Er3GaS6 (Cmc21): theory against experiment

Density: expt.: 5.83 g/cm³ (orthorhombic, X-ray density) | calculated: HSE 5.7 g/cm³; r²SCAN 5.71 g/cm³; r2SCAN+rVV10 5.79 g/cm³
Volume: expt.: 21.75 Å³/atom (diffraction) | calculated: r²SCAN 22.22 Å³/atom; HSE 22.25 Å³/atom; r2SCAN+rVV10 21.92 Å³/atom